Computed values

[DFT-HSE06] cesium hexafluorobromate (CsBrF6) (R-3m, No. 166): calculated minimum direct band gap = 5.351 eV
[Stillinger-Weber (force field)] cubic gallium nitride, +0.75% uniaxial strain parallel to [111]: V/N = 12 Å³/atom [measured: unstrained GaN (P63mc): volume 11.52 Å³/atom (diffraction)]
[r²SCAN+D4] Zn2Ga3AlO8 (R-3m, No. 166), biaxially strained by +3% in the (0001) plane: average electronic part of the relative permittivity = 3.781, polarization-averaged long-wavelength refractive index = 1.944, optical birefringence (extraordinary minus ordinary) = -0.052
[MACE-MPA-0 (machine-learned potential)] ScAg5Si (P4/mmm): V/N = 19 Å³/atom
[HISS] Au2CrO2 (P-3m1, No. 164), biaxially strained by -1% in the (0001) plane (remark: doubtful): density of electronic states g(E) within roughly 0.2 eV on either side of the Fermi level = 0.159 states/eV per atom
[r²SCAN+D3(BJ)] KRbMg2Sb2 (P4mm, No. 99): largest normal-mode wavenumber at the simulation cell's Brillouin-zone center = 277.7 cm⁻¹
[DFT-r2SCAN] WMoTe4 (R3m): calculated minimum direct band gap = 1.001 eV
[DFT (LDA)] half-Heusler TiIrAs (F-43m, No. 216), at 2 gigapascals (remark: without LO-TO splitting): highest-frequency Γ mode without LO–TO splitting = 261 cm⁻¹
[SCAN] indium antimonide (InSb), at 2 gigapascals: V/N = 33 Å³/atom [measured: InSb (F-43m) at ambient pressure: volume 33.98 Å³/atom (diffraction)]
[PET-OMAD-S (machine-learned potential)] diamond (carbon), biaxially strained by +2.4% in the (110) plane: average κL at room temperature = 1616 W/(m K), κl,avg (300 K, no isotope scattering) = 2182 W/(m K) [measured: unstrained C (diamond, Fd-3m): thermal conductivity 2000 W/(m K) (type I)]
[DFT-PBEsol] Lu2ZrO5 (C2/c, No. 15): V/N = 14 Å³/atom
[MS0] Ba2CdF6 (Immm, No. 71): ΔEf = -3.3 eV atom⁻¹
[rigid-ion Morse (force field)] zirconium germanate (ZrGeO4) (Cmmm, No. 65), biaxially strained by -0.75% in the (001) plane: E_strain = 2.051 meV atom⁻¹, direction-averaged in-plane stress σip (positive for tension) = -3.985 GPa
[MACE-MPA-0 (machine-learned potential)] ZrSiNbN3 (P3m1): ΔEf = -0.9 eV atom⁻¹
[DFT-r2SCAN] ScPt6Cu (P4/mmm): density of electronic states g(E) within roughly 0.2 eV on either side of the Fermi level = 0.891 states/eV per atom
[MACE-MPA-0 (machine-learned potential)] Ca2SrSn2O7 (I4/mmm, No. 139): ΔEf = -2.4 eV atom⁻¹
[DFT-PBEsol] Mg2SeTe (R-3m, No. 166) (remark: doubtful): average κL at room temperature = 2.828 W/(m K), in-plane (⊥ c) lattice thermal conductivity at room temperature = 2.741 W/(m K), lattice thermal conductivity κL along c at room temperature = 3.003 W/(m K), κl,avg (300 K, no isotope scattering) = 2.865 W/(m K)
[DFT (LDA)] Pt4Si3Ge (R3m, No. 160): V/N = 15 Å³/atom
[B3PW91] CdGaSbTe (R3m, No. 160), biaxially strained by +2.25% in the (0001) plane: E_strain = 7.963 meV atom⁻¹, direction-averaged in-plane stress σip (positive for tension) = 2.085 GPa
[HSE03] Rh4Ni (I4/m, No. 87): V/N = 13 Å³/atom
[DFT-HSE06] SrCd4Se2S3 (Immm, No. 71): calculated bandgap energy = 1.2 eV
[sX-LDA] CdHgZn2S4 (Cm, No. 8), uniaxial [010] strain of +1.5%, laterally clamped: calculated minimum direct band gap = 1.719 eV
[DFT-r2SCAN] In3GaPSb3 (Pm, No. 6), +4.5% shear deformation between [001] and [010]: mean nearest-neighbor separation = 2.628 angstrom, shortest P–neighbor distance in the first coordination shell = 2.450 angstrom, distance from P to its farthest first-shell neighbor = 2.686 angstrom
[HSE06+D3(BJ)] In2Sb2SeSTe4 (P2/m, No. 10): V/N = 27 Å³/atom